DFT results

Ta3Pd in Pm-3n, Zn substituting for Pd, 1 in 8 | r²SCAN | unit-cell parameter a: 5.161 Å | ⟨d<sub>NN</sub>⟩ (dopant site, 12-fold coordination): 2.851 Å | volume change per atom: -0.211 %
NiTl<sub>2</sub>OsO<sub>6</sub> in #225 | r²SCAN (remark: not the ground state) | unit-cell parameter a: 7.928 Å
Ca<sub>2</sub>AlGeP in #11 | r²SCAN | unit-cell parameter a: 6.619 Å | unit-cell parameter b: 4.223 Å | cell parameter along the c axis: 8.526 Å | lattice angle β of the conventional cell: 94.50 °
wolframite-type NiMoO<sub>4</sub>, tellurium on the molybdenum site, 1-in-4 replacement | r²SCAN (remark: not the ground state) | unit-cell parameter a: 4.579 Å | unit-cell parameter b: 5.640 Å | cell parameter along the c axis: 4.903 Å | ⟨d<sub>NN</sub>⟩ (dopant site, 6-fold coordination): 1.942 Å | volume change per atom: 0.634 %
Ba2CuSi3 in Fmmm | r²SCAN | unit-cell parameter a: 8.343 Å | unit-cell parameter b: 10.06 Å | cell parameter along the c axis: 14.44 Å | ρ: 4.629 g/cm3 | nearest-neighbor distance averaged over all atoms: 2.754 Å | average nearest-neighbor distance around Cu (CN = 3): 2.403 Å
V<sub>2</sub>CS in #166 | r²SCAN | unit-cell parameter a: 3.108 Å | cell parameter along the c axis: 16.40 Å
Ti<sub>6</sub>C<sub>3</sub>O<sub>2</sub> in #12 | r²SCAN | unit-cell parameter a: 5.273 Å | unit-cell parameter b: 9.120 Å | cell parameter along the c axis: 5.254 Å | ρ: 4.955 g/cm3 | nearest-neighbor distance averaged over all atoms: 2.081 Å | lattice angle β of the conventional cell: 109.5 °
Au<sub>2</sub>Al in #36 | r²SCAN | unit-cell parameter a: 3.377 Å | unit-cell parameter b: 8.894 Å | cell parameter along the c axis: 6.883 Å | ρ: 13.52 g/cm3 | nearest-neighbor distance averaged over all atoms: 2.657 Å | minimum interatomic distance: 2.615 Å
beta-MoB2 in R-3m, Hf substituting for Mo, 1 in 8 | r²SCAN | unit-cell parameter a: 3.022 Å | cell parameter along the c axis: 21.14 Å | ⟨d<sub>NN</sub>⟩ (dopant site, 10-fold coordination): 2.394 Å | volume change per atom: 1.907 %
orthorhombic BaSi<sub>2</sub>, ruthenium on the silicon site (site 2 of 3), 1-in-16 replacement | r²SCAN | unit-cell parameter a: 8.838 Å | unit-cell parameter b: 6.780 Å | cell parameter along the c axis: 11.76 Å | ⟨d<sub>NN</sub>⟩ (dopant site, 3-fold coordination): 2.451 Å | volume change per atom: -0.486 %
ScNi7 in P-6m2 | PBEsol | unit-cell parameter a: 5.048 Å | cell parameter along the c axis: 4.088 Å
rhombohedral InGaAl2S6 in R3 | r²SCAN | unit-cell parameter a: 6.202 Å | cell parameter along the c axis: 16.74 Å
CsKMgPb in #11 | HSE06 | unit-cell parameter a: 7.182 Å | unit-cell parameter b: 6.710 Å | cell parameter along the c axis: 7.744 Å | lattice angle β of the conventional cell: 105.6 °
PdSi2P3 in Imm2, S substituting for P (next to 2 Pd and 2 Si), 1 in 15 | r²SCAN | unit-cell parameter a: 3.569 Å | unit-cell parameter b: 11.26 Å | cell parameter along the c axis: 5.471 Å | ⟨d<sub>NN</sub>⟩ (dopant site, 4-fold coordination): 2.311 Å | volume change per atom: -0.002 %
L12 NbRu<sub>3</sub> in #221, lithium on the ruthenium site, 1-in-24 replacement | r²SCAN | unit-cell parameter a: 3.869 Å | ⟨d<sub>NN</sub>⟩ (dopant site, 12-fold coordination): 2.746 Å | volume change per atom: -0.223 %
AcScTeO<sub>6</sub> in #149 | HSE06 | unit-cell parameter a: 5.361 Å | cell parameter along the c axis: 5.304 Å | ρ: 6.233 g/cm3 | nearest-neighbor distance averaged over all atoms: 2.011 Å | minimum interatomic distance: 1.922 Å
VPt3 in Pm-3m, Cr substituting for Pt, 1 in 24 | r²SCAN | unit-cell parameter a: 3.898 Å | ⟨d<sub>NN</sub>⟩ (dopant site, 12-fold coordination): 2.743 Å | volume change per atom: -0.032 %
Mg<sub>2</sub>ScCu<sub>9</sub> in #12 | r²SCAN | unit-cell parameter a: 8.480 Å | unit-cell parameter b: 4.896 Å | cell parameter along the c axis: 8.471 Å
Pd<sub>3</sub>Pb<sub>2</sub>Se<sub>2</sub> in #166 | r²SCAN | unit-cell parameter a: 6.009 Å | cell parameter along the c axis: 14.62 Å [lab value: a = 5.893, c = 14.621 Å (diffraction)]
Zr<sub>8</sub>N<sub>7</sub> in #12 | r²SCAN | unit-cell parameter a: 11.25 Å | unit-cell parameter b: 6.499 Å | cell parameter along the c axis: 5.617 Å
ScAgGe in #187 | r²SCAN | unit-cell parameter a: 4.341 Å | cell parameter along the c axis: 6.890 Å
CuAlSnSe<sub>4</sub> in #82, bromine on the selenium site, 1-in-20 replacement | HSE06 | unit-cell parameter a: 5.664 Å | cell parameter along the c axis: 11.26 Å | ⟨d<sub>NN</sub>⟩ (dopant site, 3-fold coordination): 2.749 Å | volume change per atom: 1.423 %
NdPt2 in Fd-3m, Y substituting for Nd, 1 in 8 | PBEsol | unit-cell parameter a: 7.649 Å | ⟨d<sub>NN</sub>⟩ (dopant site, 16-fold coordination): 3.200 Å | volume change per atom: -0.349 %
TaSi6C7 in R3m, Ge substituting for C (site 7 of 7), 3.57% Ge | r²SCAN | unit-cell parameter a: 3.145 Å | cell parameter along the c axis: 54.89 Å | ⟨d<sub>NN</sub>⟩ (dopant site, 4-fold coordination): 2.166 Å | volume change per atom: 2.834 %
Cu2WO4 in P-1 | r²SCAN | unit-cell parameter a: 5.861 Å | unit-cell parameter b: 7.895 Å | cell parameter along the c axis: 8.140 Å
MoVSe3Te in P3m1 | rev-vdW-DF2 | unit-cell parameter a: 3.376 Å | cell parameter along the c axis: 12.98 Å
Sr<sub>4</sub>Mg<sub>5</sub>La in #123 | r²SCAN | unit-cell parameter a: 4.123 Å | cell parameter along the c axis: 21.01 Å | ρ: 2.840 g/cm3 | nearest-neighbor distance averaged over all atoms: 3.571 Å | minimum interatomic distance: 3.458 Å
CrTaF<sub>6</sub> in #123 | r²SCAN | unit-cell parameter a: 4.013 Å | cell parameter along the c axis: 7.998 Å | ρ: 4.472 g/cm3 | nearest-neighbor distance averaged over all atoms: 1.998 Å | average nearest-neighbor distance around Ta (CN = 6): 1.999 Å
TiTaAl<sub>4</sub> in #63, scandium on the titanium site, 1-in-6 replacement | r²SCAN | unit-cell parameter a: 3.917 Å | unit-cell parameter b: 12.21 Å | cell parameter along the c axis: 7.999 Å | ⟨d<sub>NN</sub>⟩ (dopant site, 12-fold coordination): 2.864 Å | volume change per atom: 1.007 %
BaMgSiS<sub>4</sub> in #11 | HSE06 | unit-cell parameter a: 6.093 Å | unit-cell parameter b: 6.826 Å | cell parameter along the c axis: 8.350 Å
NbMo<sub>5</sub>Pt<sub>2</sub> in #115, zinc on the platinum site, 1-in-8 replacement | r²SCAN | unit-cell parameter a: 5.005 Å | cell parameter along the c axis: 5.016 Å | ⟨d<sub>NN</sub>⟩ (dopant site, 12-fold coordination): 2.766 Å | volume change per atom: -0.435 %
TaMnRh<sub>6</sub> in #123 | r²SCAN | unit-cell parameter a: 5.440 Å | cell parameter along the c axis: 3.837 Å | ρ: 12.48 g/cm3 | nearest-neighbor distance averaged over all atoms: 2.713 Å | average nearest-neighbor distance around Rh (CN = 12): 2.718 Å